First-principles data

Within hybrid DFT (HSE06), orthorhombic Fe5As in No. 65 (remark: doubtful: it relaxed to a cell whose proportions differ from the given one's by over 8%) is found to have an energy of formation of -0.11 eV/atom.
K2AgYI6 in R3 was studied in PET-MAD-S 1.6 (machine-learned potential), where its lowest optical phonon at the zone centre (negative if imaginary) equals 21.56 cm⁻¹.
cubic Sr2LuBiO6 in No. 225 was studied in r2SCAN+D3(BJ) (remark: doubtful), where its hole mass (harmonic mean over directions) equals 0.922 m_e.
Within DFT (PBEsol), trigonal SrCa2Se3 in No. 164 (remark: without LO-TO splitting) is found to have a top optical phonon of 250 cm-1.
monoclinic ordered Cs0.2K0.8F in No. 12 was studied in r2SCAN+D3(BJ), where its mean electronic relative permittivity equals 2.030 and its long-wavelength refractive index (mean over directions) equals 1.425.
tetragonal In3WTe2 in No. 139 was studied in MACE-MPA-0 (machine-learned potential), where its lowest optical phonon at the zone centre (negative if imaginary) equals 28.96 cm⁻¹.
Within DFT (LDA), cubic TiMnCoSn in No. 216 (+3% biaxial strain parallel to (001)) is found to have a volume of 13.5 Å³/atom.
rhombohedral CdIn2SnO6 in No. 146 (+3% [1-100] uniaxial strain, lateral dimensions fixed) was studied in SevenNet-0 (machine-learned potential), where its energy relative to the unstrained cell equals 8.463 meV/atom and its uniaxial stress, positive in tension equals 6.537 GPa.
Within DFT (r2SCAN), Ti3MoIr2 in Cmmm (-0.5% biaxial strain in the (001) plane) is found to have a lattice constant a of 4.377 Å, a lattice constant b of 13.09 Å, a lattice constant c of 3.120 Å, a density of 11.60 g/cm³, a mean distance to the nearest neighbour of 2.667 Å and a shortest distance from Ti to its first shell of neighbours of 2.647 Å.
Within SCAN+rVV10, monoclinic GaAl5P5As in No. 8 (+2% biaxial strain parallel to (001)) is found to have an energy relative to the unstrained cell of 9.817 meV/atom and a mean in-plane stress, positive in tension of 3.649 GPa.
Within hybrid DFT (HSE06), orthorhombic CsZnCuSe2 in No. 67 is found to have a computed band gap of 3.01 eV.
Within DFT (r2SCAN), rhombohedral Mg2Cd3Se3Te2 in No. 160 (-2.4% [0001] uniaxial strain) is found to have an energy relative to the unstrained cell of 3.061 meV/atom and a uniaxial stress, positive in tension of -1.320 GPa.
Within WC, orthorhombic WMoRhRu in No. 47 is found to have a density of states within about 0.2 eV of the Fermi level of 0.795 states/eV per atom and a mean Fermi velocity of 5.704 10⁵ m/s.
Within hybrid DFT (HSE06), WO3 in P4/nmm is found to have a lattice constant a of 5.280 Å, a lattice constant c of 3.981 Å, a density of 6.936 g/cm³, a mean distance to the nearest neighbour of 1.807 Å, a shortest distance from W to its first shell of neighbours of 1.725 Å and a longest distance from W to its first shell of neighbours of 1.888 Å. Experimentally, it has a = 5.25, c = 3.915 Å (α (tetragonal), phase stable 720 to 900 C). Experimentally, WO3 (monoclinic, P21/c) has a density of 7.2 g/cm³.
Within EAM (force field), tetragonal MgTi2Cu3 in No. 123 (remark: doubtful: it relaxed to a cell whose proportions differ from the given one's by over 8%; without LO-TO splitting) is found to have a top optical phonon of 265 cm-1.
ScTaO4 in I41md was studied in r2SCAN+D3(BJ), where its hole mass (harmonic mean over directions) equals 2.128 m_e.
orthorhombic ordered Si0.5Ge0.5 in No. 69 was studied in r2SCANh, where its computed band gap equals 0.59 eV. Experimentally, Si0.5Ge0.5 (alloy, amorphous) has an optical gap of 1.45 eV (film, hydrogenated a-Si,Ge:H, about 50 at.% Ge, glow discharge, Tauc plot).
orthorhombic GaAl2P3 in No. 71 was studied in DFT (PBEsol), where its lowest optical phonon at the zone centre (negative if imaginary) equals 101.3 cm⁻¹.
Within vdW-DF2, cubic HfRuIrAl in No. 216 (+2% [111] uniaxial strain) is found to have a computed band gap of 0.00 eV.
monoclinic Sr2Pd2Au2SiGe3 in No. 5 was studied in DFT (r2SCAN), where its volume equals 20.2 Å³/atom.
Within PET-OMat-S (machine-learned potential), CsBr in P63/mmc (on the lattice of CsI) (remark: without LO-TO splitting) is found to have a top optical phonon of 58 cm-1. In the lab, unstrained CsBr (Pm-3m) shows a highest zone-centre phonon of 76.39 cm⁻¹ (measured phonon dispersion).
Within HSEsol, BTaO4 in F-43m is found to have a computed band gap of 6.47 eV.
Within hybrid DFT (HSE06), orthorhombic Cu2SnS3 in No. 44 (+2% biaxial strain parallel to (001)) is found to have a volume of 20.6 Å³/atom. Experiment gives unstrained Cu2SnS3 (Cc) a volume of 20.11 Å³/atom (diffraction).
rhombohedral As4Se3 in No. 166 (under an applied pressure of 1.5 GPa) was studied in DFT (LDA), where its computed band gap equals 0.00 eV.
Within LAK, cubic TaRuP in No. 216 is found to have a computed band gap of 1.00 eV.
Within DFT (LDA), orthorhombic NbAu in No. 67 is found to have a volume of 16.9 Å³/atom.
cubic ordered Cd0.75Zn0.25O in No. 215 was studied in hybrid DFT (HSE06) (remark: without LO-TO splitting), where its top optical phonon equals 510 cm-1.
monoclinic Ga6PN3Sb2 in No. 8 was studied in DFT (PBEsol), where its density of states within about 0.4 eV of the Fermi level equals 0.219 states/eV per atom and its highest zone-centre vibration of the computed cell equals 655.1 cm⁻¹.
Within vdW-DF-C09, rhombohedral YNiAuZn in No. 160 (lattice fixed to that of YNiCuZn) is found to have a density of states within about 0.2 eV of the Fermi level of 0.519 states/eV per atom and a mean Fermi velocity of 5.447 10⁵ m/s.
Within hybrid DFT (HSE06), trigonal ordered Al0.25Ga0.75P in No. 156 is found to have a computed band gap of 2.18 eV.
Within DFT (r2SCAN), orthorhombic Mg3Te2Se in No. 71 is found to have a lowest optical phonon at the zone centre (negative if imaginary) of 48.31 cm⁻¹.
Within DFT (r2SCAN), YBiO4 in C2/c (remark: doubtful: two programs disagree under PBEsol) is found to have a hole mass (harmonic mean over directions) of 3.307 m_e.